Simulation summary

DFT-LDA run on Mg2ZnO3 (P-3m1) finished: static dielectric constant = 13
GGA-PBE run on rhombohedral KAsF6, +1.5% [11-20] uniaxial strain finished: static dielectric constant = 7
GGA-PBEsol run on ZnBe2N2 (P-3m1) finished: static dielectric constant = 29
GGA-PBE run on Mg2ZrTiS6 (R3) finished: static dielectric constant = 36
GGA-PBE run on MgCdSe2 (P3m1) (remark: doubtful) finished: static dielectric constant = 9
r2SCAN meta-GGA run on zincblende AlP (F-43m), +1.6% [110] uniaxial strain finished: static dielectric constant = 10 [experimental value: unstrained AlP (F-43m): static permittivity = 9.8 (compilation)]
GGA-PBEsol run on Sr2TiSnO6 (Fm-3m) finished: static dielectric constant = 49
GGA-PBEsol run on ZrPdSn (F-43m) (remark: doubtful) finished: static dielectric constant = 24